When Mg3Hg3Se5Te (P3m1, #156) is calculated with MACE-MPA-0 (machine-learned potential), the mean atomic volume is 30.3 A^3/atom. When Ti2CN (Pmma, #51) is calculated with r²SCAN+SOC, the mean atomic volume is 9.8 A^3/atom. When Rb2Hg2TeSe (C2/m) is calculated with PET-MAD-S 1.6 (machine-learned potential), the mean atomic volume is 43.4 A^3/atom. We ran LDA on NaAlPb2O6 (R3) and found that its mean atomic volume is 11.8 A^3/atom. We ran r²SCAN+D3(BJ) on InTaO4 (C2/m) and found that its mean atomic volume is 14.2 A^3/atom. Measurements on InTaO4 (P2/c) find a volume of 11.98 Å³/atom (diffraction). We ran MACE-MPA-0 (machine-learned potential) on Ni3Al (I4/mmm) and found that its mean atomic volume is 11.4 A^3/atom. When hafnium indium carbide MAX phase (at 16 GPa) is calculated with LDA, the mean atomic volume is 15.4 A^3/atom. We ran rVV10 on dibismuth triselenide (Bi2Se3) (P-3m1, #164) and found that its mean atomic volume is 30.7 A^3/atom. When Bi2Se3 (R-3m) is measured, the volume is 28.38 Å³/atom (diffraction). We ran PBEsol on Al3Rh2Mn (P4/mmm, #123) (+2% biaxial strain in the (110) plane) and found that its mean atomic volume is 13.2 A^3/atom. We ran r²SCANh on BaSiTe3 (P-1, #2) and found that its mean atomic volume is 37.4 A^3/atom. When Mg3Sr2O5 (Immm, #71) (-0.8% uniaxial strain along [001]) is calculated with HISS, the mean atomic volume is 12.7 A^3/atom. When Al4Ni2TaTi (Pmm2, #25) is calculated with EAM (force field) (remark: doubtful: it relaxed to a cell whose proportions differ from the given one's by over 8%), the mean atomic volume is 15.6 A^3/atom. When RhNb (P2/m, #10) is calculated with PBEsol, the mean atomic volume is 15.4 A^3/atom. Experimentally, RhNb (P4/mmm) has a volume of 15.38 Å³/atom (diffraction). We ran r²SCAN+D3(BJ) on stannite CdCu2SiTe4 and found that its mean atomic volume is 27.4 A^3/atom. When Ga2ZnSiAs3P (Cm, #8) is calculated with HISS, the mean atomic volume is 21.2 A^3/atom. We ran HSE12s on Sn2BeMgAs4 (I-4, #82) and found that its mean atomic volume is 24.7 A^3/atom. We ran LDA on MgSc2ZrN4 (I-42m) and found that its mean atomic volume is 13.9 A^3/atom. When Sc3CdC (Pm-3m, #221) is calculated with MACE-MPA-0 (machine-learned potential), the mean atomic volume is 18.7 A^3/atom. We ran PBEsol on GaIrS (Pmn2_1, #31) and found that its mean atomic volume is 16.0 A^3/atom. We ran LDA on GaCoMn2 (F-43m, #216) (+1.2% biaxial strain in the (001) plane) (remark: doubtful) and found that its mean atomic volume is 11.0 A^3/atom. When OsCuLa2Si6 (Amm2, #38) is calculated with PET-OMAD-S (machine-learned potential), the mean atomic volume is 17.4 A^3/atom. When LiBaSb (P4/nmm) is calculated with r2SCAN, the mean atomic volume is 31.2 A^3/atom. Experiment gives LiBaSb (P63/mmc) a volume of 31.22 Å³/atom (293 K, diffraction). We ran LDA on TlZnCsCl4 (I4mm, #107) and found that its mean atomic volume is 26.8 A^3/atom. When CdHOBr (P6_3mc, #186) is calculated with SevenNet-0+D3(BJ) (machine-learned potential), the mean atomic volume is 16.5 A^3/atom.